Computed values

Q: What does SevenNet-l3i5 (machine-learned potential) give for InGaO3 in R3c, no. 161?
A: The atomic volume is 12 Å³ per atom.
As measured, InGaO3 (P63/mmc) has a volume of 11.42 Å³/atom (diffraction).